SnSTe(110) surface (Imma), 5.5 Å film
functional: GGA-PBEsol
calculated band gap: 0.22 eV

Sr2CuO2Cl (R-3m), F_O defect, 1 in 8
functional: r²SCAN
lattice parameter a: 4.027 Å
unit cell dimension c: 27.57 Å
mean separation between the doped site and its nearest neighbour (NN): 2.375 Å
relative variation of the volume per atom: 1.223 %

MnPbTeO6(11-20) surface (P312), 10.2 Å film
functional: r²SCAN
remark: not the ground state
magnetic moment: 0.33 μB/atom

Bi2S2Se, As_Se defect in a sheet, 1 in 7
functional: r²SCAN
substitution energy: 1.97 eV

Pt2Au (I4/mmm), (110) surface, 4.0 Å film
functional: optB88-vdW
calculated band gap: 0.00 eV

In5Al2PAs6 (I-4m2), neutral In_i defect, 28-atom cell
functional: HSE
calculated gap between the highest occupied and lowest unoccupied levels: 0.000 eV

wolframite-type InNbO4
functional: HSE
calculated largest gap near EF: 4.867 eV
calculated gap between the highest occupied and lowest unoccupied levels: 4.867 eV

Mg3Au2In (P4/mmm)
functional: GGA-PBEsol
density of states within about 0.2 eV of the Fermi energy: 0.340 states/eV per atom

TaFeB4(11-20) surface (P6/mmm), 6.2 Å film
functional: PBEsol+SOC
work function φ: 4.91 eV

Sc2GaAl2N5 (Imm2), neutral V_Al defect (site 2 of 2), 50-atom cell, from the pure elements
functional: PET-OMat-S (machine-learned potential)
defect formation energy: 8.42 eV

RaPdO2 (Cmcm), neutral V_O defect, 32-atom cell
functional: r2SCANh
calculated gap between the highest occupied and lowest unoccupied levels: 1.103 eV

Cs3PtH5 (P4/mbm), Rb_Cs defect (14-fold site), 1 in 12
functional: rSCAN
calculated largest gap near EF: 2.446 eV
calculated gap between the highest occupied and lowest unoccupied levels: 2.446 eV

MgCuIn4 (I4/mcm), neutral V_Cu defect, 24-atom cell
functional: rev-vdW-DF2
density of states within about 0.4 eV of the Fermi energy: 0.359 states/eV per atom

HfTa3C2 (P-3m1)
functional: r²SCAN
density of states within about 0.4 eV of the Fermi energy: 0.464 states/eV per atom

Zr2I5Cl (Amm2), Te substituting for I (site 2 of 3), 5% Te
functional: r2SCAN+D3(BJ)
remark: doubtful
total spin moment per cell: 0.000 μ_B
largest local spin magnetic moment μ_spin: 0.000 μ_B

Sr3OsO6 (P-1), neutral V_O defect (site 2 of 3), 30-atom cell, from the pure elements
functional: OFR2
remark: doubtful: it includes the strain energy of another functional's geometry
defect formation energy: 2.85 eV

Pd7AlGe2 (I4/mmm)
functional: GGA-PBEsol
density of states within about 0.4 eV of the Fermi energy: 0.298 states/eV per atom

ZrTiI4, Ta_Zr defect in a sheet, 1 in 6
functional: HSE
remark: doubtful
calculated largest gap near EF: 0.881 eV
calculated gap between the highest occupied and lowest unoccupied levels: 0.881 eV

GaAlS3 (Cmc21)
functional: HSEsol
calculated min. direct gap: 3.647 eV
hole eff. mass (directional harmonic avg.): 1.304 m₀

Pb4Cd2Te5Se (C2/m)
functional: PET-MAD-S 1.6 (machine-learned potential)
Debye temperature ΘD from the average sound velocity: 162.4 K

Sr2Pt4Zn3Al (P-4m2)
functional: HSE
bulk modulus: 96 GPa

Cs2SrMgBi2 (P-4m2), neutral V_Cs defect, 24-atom cell
functional: GGA-PBEsol
remark: doubtful: the moment doesn't fit the electron count, so bands are partly filled on this k-mesh
total spin moment per cell: 0.677 μ_B
largest local spin magnetic moment μ_spin: 0.061 μ_B

Zr2MoGe6 (C222)
functional: r2SCAN+SOC
remark: doubtful: it includes the strain energy of another functional's geometry
E_form: -0.37 eV/atom

In3GaSe3S, neutral Se_S defect in a sheet, 32-atom cell
functional: r2SCAN+D3(BJ)-ATM
remark: doubtful
CBM depth below vacuum: 4.27 eV

stannite-type Cu2CdSiTe4, vanadium substituting for Cd, 1 in 4
functional: DD-r2SCANH
total spin moment per cell: 3 μ_B
largest local spin magnetic moment μ_spin: 2.779 μ_B

orthorhombic BaSi2, Au_Si defect (site 1 of 3), 1 in 32
functional: HSE
calculated largest gap near EF: 0.539 eV
calculated gap between the highest occupied and lowest unoccupied levels: 0.539 eV
total spin moment per cell: 1 μ_B
largest local spin magnetic moment μ_spin: 0.099 μ_B
measured: undoped BaSi2 (Pnma): band gap = 1.24 eV (diffuse reflectance)

Ti2Ni2GaBi (I-42d)
functional: r²SCAN
CBM effective mass: 0.81 m₀

Hf4Zr2AlAs2 (Amm2)
functional: r²SCAN
bulk modulus: 131 GPa

6R-TaSe2, Sn_Ta defect (site 2 of 2), 1 in 8
functional: r2SCAN+rVV10
substitution energy: 3.34 eV

Sc2MoGa5(100) surface (I4mm), 9.2 Å film
functional: GGA-PBEsol
work function φ: 4.41 eV

Ba2ZnAsSb (P21/m), (010) surface, 11.5 Å film
functional: GGA-PBEsol
ionisation energy: 3.63 eV

Mg3HfNi4(110) surface (P4/mmm), 6.5 Å film
functional: HSE
remark: doubtful
density of states within about 0.2 eV of the Fermi energy: 0.304 states/eV per atom